According to GGA-PBEsol, CuGe in #198 has an energy of formation of 0.2 eV per atom.
At the PBEsol+DMFT level, NiPtCo6 in #25 shows a largest lasting moment of a d shell in the paramagnet of 0.978 μB, a largest instantaneous moment of a d shell of 1.686 μB and a mass enhancement of the quasiparticles of 2.378.
According to GGA-PBEsol, Cs3AsF6 in #225 has an energy of formation of -2.5 eV per atom.
According to DFT-LDA, GaNiPtCu in #129 (using the PtAuNiGa cell parameters) has a density of states within about 0.2 eV of the Fermi level of 0.474 states/eV per atom.
According to r²SCAN, double perovskite WCuSr2O6 has a lattice constant a of 5.388 Å, a lattice constant c of 8.604 Å, a density of 6.895 g/cm³, a mean distance to the nearest neighbour of 2.071 Å, a shortest distance from Sr to its first shell of neighbours of 2.638 Å and a longest distance from Sr to its first shell of neighbours of 2.704 Å. Measurements on it find a = 5.429, c = 8.416 Å (300 K, neutron powder diffraction).
At the DFT-LDA level, LaSi2 in #141 (using the YSi2 cell parameters) shows a density of states within about 0.2 eV of the Fermi level of 0.481 states/eV per atom.
At the HSE06+D3(BJ) level, Pt2TiSe3Te3 in #157 (remark: doubtful: it includes the strain energy of another functional's geometry) shows an energy of formation of -0.6 eV per atom.
At the N12-SX level, Li3NiO2 in P42/mnm shows a largest spin moment on one atom of 0.892 μB.
At the r²SCAN level, RuIr3S8 in #148 shows a density of states within about 0.4 eV of the Fermi level of 0.604 states/eV per atom.
At the DFT-LDA level, CrVB2 in #12 shows a density of states within about 0.4 eV of the Fermi level of 0.566 states/eV per atom.
At the HSE03 level, SnIn2Cu4Ca in #166 (using the CaPd4In2Sn cell parameters) shows a computed band gap of 0.0 eV.
According to GGA-PBEsol, Al3Co4Si in #123 (under 2.5 GPa pressure) has a density of states within about 0.2 eV of the Fermi level of 0.521 states/eV per atom, a spin polarisation near the Fermi level of 18.56 %, a largest spin moment on one atom of 0.434 μB, a magnetocrystalline anisotropy (positive for an easy axis) of 0.000 meV/atom, a magnetocrystalline anisotropy per volume (positive for an easy axis) of -0.003 MJ/m³ and an orbital moment of the most magnetic element of 0.007 μB.
At the r²SCAN level, LaYSbBi in #160 ([11-20] axis strained uniaxially by -1%) shows a lattice constant a of 4.553 Å, a lattice constant c of 22.35 Å, a density of 6.978 g/cm³, a mean distance to the nearest neighbour of 3.174 Å, a shortest distance from Bi to its first shell of neighbours of 3.176 Å and a longest distance from Bi to its first shell of neighbours of 3.298 Å.
According to PET-MAD-S 1.6 (machine-learned potential), AlCuZr in #74 has a volume of 16 Å³ per atom.
At the ωB97X level, MoCs2OBr5 in #107 shows a net moment of 0.1 μB per atom.
At the HSE level, RhAuCs2F6 in #225 shows a computed band gap of 2.8 eV.
At the rev-vdW-DF2 level, C2H6Se6 in #14 (-1.5% [010] uniaxial strain, lateral dimensions fixed) shows a computed band gap of 0.7 eV.
At the r²SCAN level, InAu2Ti3 in #123 shows a density of states within about 0.2 eV of the Fermi level of 0.702 states/eV per atom and a spin polarisation near the Fermi level of 15.43 %.
At the HSE06+D3 level, C6H4BrNO in #14 (under 2 GPa pressure) shows a computed band gap of 4.0 eV.
At the LDA (VWN) level, CeRbS2 in #166 shows a largest spin moment on one atom of 0.917 μB.
At the HSE level, hexagonal ZnS (strained +1.2% in shear between [1-100] and [11-20]) shows a mean electron mass of 0.20 electron masses. When unstrained ZnS (P63mc) is measured, the electron mass is 0.28 m_e (experimental value quoted from Madelung's 1992 compilation).
At the GGA-PBEsol level, SnCdAs2 in #40 shows a volume of 28 Å³ per atom.
At the r²SCAN level, GaFeO4 in #109 (-0.8% (001) biaxial strain) shows a strain normal to the (001) plane of 0.529 %.
According to r²SCAN, Ca4S3 in #166 has an elastic constant C33 of 91.85 GPa, an elastic constant C44 of 23.01 GPa, a Poisson's ratio (Hill average) of 0.246, a longitudinal speed of sound in a polycrystal of 6.012 km/s, a transverse speed of sound in a polycrystal of 3.489 km/s and an elastic Debye temperature of 388.8 K.
At the revTPSS level, HgO in #160 (remark: doubtful: it relaxed to a cell whose proportions differ from the given one's by over 8%) shows a volume of 17 Å³ per atom. As measured, HgO (Imm2) has a volume of 16.13 Å³/atom (diffraction).
At the GGA-PBEsol level, B2AsBi in #160 shows a shear modulus (Hill average) of 82.32 GPa, a Young's modulus (Hill average) of 195.2 GPa, an elastic constant C11 of 218.2 GPa, an elastic constant C12 of 48.90 GPa, an elastic constant C13 of 36.26 GPa and an elastic constant C33 of 251.8 GPa.
According to GGA-PBEsol, IrNbSi in #62 has a bulk modulus of 264 GPa.
At the PET-MAD-S 1.6 (machine-learned potential) level, TaRu7 in Fm-3m shows a shear modulus (Hill average) of 123.7 GPa, a Young's modulus (Hill average) of 318.6 GPa, an elastic constant C11 of 340.3 GPa, an elastic constant C12 of 204.8 GPa, an elastic constant C44 of 185.0 GPa and a Poisson's ratio (Hill average) of 0.288.
At the rVV10 level, BiInSe2 in #160 ([1-100] axis strained uniaxially by +1%) shows a volume of 31 Å³ per atom.
At the GGA-PBEsol level, AuNi2ZrHf in #65 (+2% (001) biaxial strain) (remark: doubtful) shows a density of states within about 0.2 eV of the Fermi level of 0.592 states/eV per atom.
According to GGA-PBEsol, PbTe in #194 ([0001] axis strained uniaxially by -1%) has an energy relative to the unstrained cell of 0.457 meV/atom and a uniaxial stress, positive in tension of -0.398 GPa.
At the HSE level, TiLiSe2 in #166 shows a largest spin moment on one atom of 0.891 μB.